Calculated properties

Ta_Zr (site 3 of 4) in ordered Hf0.5Zr0.5N (P3m1) (8.33% Ta doping) was studied in GGA-PBE, where its density of states within about 0.4 eV of the Fermi level equals 0.269 states/eV per atom.
A neutral F interstitial in WO3 (Pm-3m) (32-atom cell) was studied in GGA-PBEsol, where its calculated widest gap near the Fermi level equals 0.376 eV and its calculated gap between filled and empty levels equals 0.000 eV. As measured, undoped WO3 (P21/c) has a band gap of 2.76 eV.
Within r2SCAN meta-GGA, the (100) surface of Fe6AlAsN2 (I-42m) (10.4 Å film) (remark: doubtful) is found to have a work function of 4.12 eV.
Within HSE06@PBE, the (110) cubic potassium hexafluorosilicate surface (Fm-3m) (d_slab = 5.8 Å) is found to have a calculated smallest direct gap of 8.795 eV. In experiments on bulk K2SiF6 (Fm-3m), the optical gap is 9.6 eV (powder, 7.3 K, exciton peak in synchrotron VUV luminescence excitation spectrum).